Bi5O7Br (Cmce): calculated and measured properties

Volume. Calculations give 18.71 Å³/atom with r2SCAN+rVV10. Experiment gives 18.86 Å³/atom (293 K, diffraction).